{"compound": "PbSnSSe", "space_group": "Pm, #6", "method": "GW (G0W0 from PBEsol)", "calculated smallest direct gap [eV]": 1.017}
{"compound": "BiYSbO4Br", "space_group": "I4/mmm, #139", "method": "HSE06@PBE", "calculated smallest direct gap [eV]": 2.579}
{"compound": "GeSe", "space_group": "P63mc", "method": "LDA", "calculated smallest direct gap [eV]": 0.714, "observed": "GeSe (Pnma): smallest direct gap 1.15 eV (single crystal, room-temperature absorption)"}
{"compound": "zinc gallium selenide (ZnGa2Se4)", "space_group": "I-4, #82", "system": "lattice parameters set to ZnIn2Se4 values", "method": "HSE06@PBE", "calculated smallest direct gap [eV]": 1.759, "observed": "unstrained ZnGa2Se4 (defect chalcopyrite, I-4): band gap 2.2 eV (298 K, approximate)"}
{"compound": "scandium indium hafnium nitride (Sc2InHf2N5)", "space_group": "R-3m, #166", "method": "PBEsol", "calculated smallest direct gap [eV]": 0.876}
{"compound": "barium tin titanium oxide (Ba2SnTiO6)", "space_group": "Amm2, #38", "method": "HSE06+D3(BJ)-ATM", "calculated smallest direct gap [eV]": 4.311}
{"compound": "α-quartz SiO2", "space_group": "P3_121, #152", "method": "r2SCAN+D3(BJ)", "calculated smallest direct gap [eV]": 6.693, "observed": "SiO2 (P42/mnm): optical gap 8.75 eV (single crystal, 290 K, optical absorption threshold)"}
{"compound": "3R-WS2", "method": "PBE+D3(BJ)", "calculated smallest direct gap [eV]": 1.929, "observed": "smallest direct gap 2.06 eV (3R, 77 K, A exciton transition energy, exciton binding not added)"}
{"compound": "ZrSiC2", "space_group": "P6_3mc, #186", "system": "uniaxial strain ∥ [0001]: -2.25%, transverse dimensions constant", "method": "optB88-vdW", "calculated smallest direct gap [eV]": 0.961}
{"compound": "calcium tin oxide (Ca2SnO4)", "space_group": "Pbam, #55", "method": "HSE06@PBE", "calculated smallest direct gap [eV]": 4.283, "observed": "band gap 5.05 eV"}
{"compound": "Ca3GeS", "space_group": "Imma, #74", "method": "HSE06@PBE", "calculated smallest direct gap [eV]": 1.204}
{"compound": "titanium oxide (TiO2)", "space_group": "P4_2/nmc, #137", "method": "revPBE", "calculated smallest direct gap [eV]": 2.518, "observed": "TiO2 (anatase, I41/amd): smallest direct gap 3.5 eV"}
{"compound": "sodium lithium sulfide (Na5LiS6)", "space_group": "Amm2, #38", "system": "under biaxial strain of +2.4% in the (010) plane, other dimensions fixed", "method": "HSE06@PBE", "calculated smallest direct gap [eV]": 2.693}
{"compound": "LiAsSe2", "space_group": "C2/m", "system": "started as C2/m", "method": "HSE06", "calculated smallest direct gap [eV]": 0.304, "observed": "LiAsSe2 (Cc): band gap 1.06 eV (powder)"}
{"compound": "orthorhombic PbCl2", "system": "biaxial ε∥ = +2.25%, (010) plane", "method": "PBE0@PBE", "calculated smallest direct gap [eV]": 5.722, "observed": "unstrained PbCl2 (orthorhombic, Pnma): band gap 4.86 eV (5 K, from n=1 and n=2 excitons, assumed hydrogenic, exciton series)"}
{"compound": "yttrium scandium aluminum nitride (Y2Sc2AlN5)", "space_group": "C2/m, #12", "method": "r2SCAN", "calculated smallest direct gap [eV]": 1.452}
{"compound": "ordered Mg0.5Zn0.5O", "space_group": "Pm, #6", "system": "biaxial ε∥ = -0.5%, (001) plane", "method": "PBE", "calculated smallest direct gap [eV]": 2.224, "observed": "Mg0.5Zn0.5O (alloy, P63mc): band gap 4.5 eV (film)"}
{"compound": "SnSiO4", "space_group": "C2221", "system": "-1% biaxial strain in the (001) plane", "method": "WC", "calculated smallest direct gap [eV]": 3.033}
{"compound": "MoWS2Se2", "system": "nanosheet, isotropic in-plane strain of +3.2%", "method": "HSE06", "calculated smallest direct gap [eV]": 1.775}
{"compound": "lithium tantalum niobium oxide (Li2TaNbO6)", "space_group": "R3, #146", "method": "GW (G0W0 from PBEsol)", "calculated smallest direct gap [eV]": 5.154}
{"compound": "barium strontium zirconium oxide (BaSrZr2O6)", "space_group": "Pmm2, #25", "system": "-1.5% uniaxial deformation along [010]", "method": "PBEsol", "calculated smallest direct gap [eV]": 3.538}
{"compound": "GaAlIn2Sc2N6", "space_group": "Cm, #8", "method": "PBE", "calculated smallest direct gap [eV]": 1.670}
{"compound": "scandium niobium oxide (ScNbO4)", "space_group": "P2_1, #4", "method": "GW (G0W0 from PBE)", "calculated smallest direct gap [eV]": 4.044, "observed": "ScNbO4 (P2/c): optical gap 4.8 eV (from a fit with excitons, not a Tauc plot, at room temperature, by diffuse reflectance, on a powder)"}
{"compound": "hafnium sulfide (HfS2)", "space_group": "Pa-3, #205", "method": "GW (G0W0 from PBE)", "calculated smallest direct gap [eV]": 1.337}
{"compound": "MoSSe", "system": "nanosheet, uniaxial ΔL/L0 = +0.8% along the in-plane direction orthogonal to a shortest lattice vector", "method": "HSE06@PBE", "calculated smallest direct gap [eV]": 2.227}
{"compound": "SbSI", "space_group": "P2_1/m, #11", "method": "GW (G0W0 from PBE)", "calculated smallest direct gap [eV]": 2.193, "observed": "SbSI (phase not stated): smallest direct gap 2.03 eV (thermoabsorption)"}
{"compound": "ordered Sc0.25In0.75N", "space_group": "Pm-3m, #221", "system": "-1.2% uniaxial deformation along [111]", "method": "PW91", "remark": "doubtful: the gap is so narrow that the bands may be crossed or inverted", "calculated smallest direct gap [eV]": 0.461}
{"compound": "aluminum zirconium oxide (Al2ZrO5)", "space_group": "Cmcm, #63", "system": "+1.12% [100]/[001] shear strain", "method": "PBE0@PBE", "calculated smallest direct gap [eV]": 7.681}
{"compound": "HfZr2SnSe8", "space_group": "I-4", "method": "PBEsol", "calculated smallest direct gap [eV]": 0.578}
{"compound": "Sn4MgS3Se2", "space_group": "Cm, #8", "method": "PBE", "remark": "doubtful: the gap is so narrow that the bands may be crossed or inverted", "calculated smallest direct gap [eV]": 0.505}
{"compound": "MgSiO3", "space_group": "C2/m, #12", "system": "+1.5% uniaxial deformation along [010]", "method": "HSE06@PBE", "calculated smallest direct gap [eV]": 6.411, "observed": "unstrained MgSiO3 (enstatite, Pbca): band gap 8.8 eV (300 K, normal-incidence specular reflectance)"}
{"compound": "Tl2CsScF6", "space_group": "I4/m", "system": "at 4 GPa", "method": "r2SCAN0", "calculated smallest direct gap [eV]": 6.087}